Computed values

compound  method  density of states within about 0.2 eV of the Fermi energy [states/eV per atom]  mean carrier speed at the Fermi energy [10⁵ m/s]  Hill-averaged shear modulus G_H [GPa]  Young's modulus (Voigt–Reuss–Hill average) [GPa]  stiffness matrix element C11 [GPa]  stiffness matrix element C12 [GPa]  measured
rock-salt HfN  r2SCAN  0.296  11.13  168.6  424.3  633.3  121.9  shear modulus 202 GPa (cubic), Young's modulus 420 GPa (ceramic, 298 K, stoichiometric, porosity unknown), C11 679 GPa (295 K, neutron scattering), C12 119 GPa (295 K, neutron scattering)